Simulation summary

According to RPBE, the (010) surface plane of wurtzite-stannite CdCu2GeS4 (Pmn21, No. 31) has a RPBE-calculated carbon adsorption energy ΔE_C* of 4.27 eV. At the r2SCAN+rVV10 level, the (102) surface plane of AlCd2AgS4 (I-42m, No. 121) shows a specific surface energy of 0.7 J m⁻². According to r2SCAN+rVV10, the (001) surface plane of Cs2TeO2F4 (C2/m, No. 12) (remark: about 0.9 eV more on a face of like energy) has an electron affinity (semilocal DFT) of 2.22 eV and a depth of the valence band maximum below the vacuum level in semilocal DFT of 6.17 eV. According to HSE06, chalcopyrite InCuTe2 has a volume of 31 Å³/atom. Experiment gives InCuTe2 (I-42d) a volume of 29.33 Å³/atom (diffraction). According to r2SCAN+U, Rb4Mn3F10 (I4/mmm) has a B0 of 56 GPa. According to r²SCAN, Y2Si2O7 (P21/m) has a B0 of 116 GPa. When Y2Si2O7 (γ, P21/c) is measured, the bulk modulus is 112 GPa (ceramic). According to r²SCAN, AgY3S (Pnma, No. 62) has a volume of 26 Å³/atom. According to r²SCAN, MoTiGe (Pnma, No. 62) has a heat of formation of -0.5 eV atom⁻¹. According to r²SCAN, ZrSc3 (Pm-3m, No. 221) has a heat of formation of 0.1 eV atom⁻¹. At the r2SCAN+D4 level, Zr5As2Te4 (R-3m, No. 166) shows a B0 of 54 GPa. At the r²SCAN level, LaRh2B2 (Fddd) shows a volume of 15 Å³/atom. At the r2SCAN+rVV10 level, the (001) surface of SiC6As2H18Cl4 (P21/c) shows a specific surface energy of 0.1 J m⁻². According to r²SCAN, Ru5CoSc6 (Immm, No. 71) has a maximum local magnetic moment of 1.31 μ_B, a net magnetization of 0.00 T, a magnitude of the spin polarisation of the Fermi-level density of states of 0.00 % and an energy by which FM order is favored over the best competing order of -20 meV per magnetic atom. According to r2SCAN+rVV10, ordered CdTe0.5S0.5 (P3m1, No. 156) has a B0 of 50 GPa. At the r²SCAN level, Sn2Sc4N (I4/mmm, No. 139) shows a heat of formation of -1.1 eV atom⁻¹. At the r²SCAN level, MoRh6Sn (P4/mmm) shows a computed band gap of 0.0 eV. At the r2SCAN+rVV10 level, the (0001) surface plane of K2CaSe2O6 (R-3m, No. 166) shows a specific surface energy of 0.4 J m⁻². According to r2SCAN+rVV10, the (151) surface plane of Nb4Bi5AgO18 (Cm, No. 8) (remark: from the mean of two unlike faces) has a depth of the valence band maximum below the vacuum level in semilocal DFT of 6.33 eV and an electron affinity (semilocal DFT) of 3.94 eV. According to PBEsol, CaB6 (Pm-3m) has a volume of 10 Å³/atom. When it is measured, the volume is 10.21 Å³/atom (diffraction). At the HSE06+D3 level, DySeF (P4/nmm, No. 129) shows a calculated density of 8.56 g/cm3 and a ΔE vs. competing phases of -4 meV/atom. According to r2SCAN+rVV10, from the elastic constants, SrAg3As2 (C2/m) has a compressional wave speed in the polycrystal of 3.77 km s⁻¹, a S-wave velocity VS of the polycrystalline aggregate of 1.87 km s⁻¹ and a Debye characteristic temperature from elastic data of 225 K. At the r²SCAN level, a neutral Fe monovacancy in Ir2Fe (Immm, No. 71) shows a net moment change per monovacancy (ΔM_vac) of -2.06 μ_B. According to HSE06, Rh8CoSr7Te8O48 (P1, No. 1) has a computed band gap of 1.7 eV. According to r²SCAN, Ir6Y17TlO36 (P1, No. 1) has a computed energy gap including spin-orbit interaction of 0.91 eV.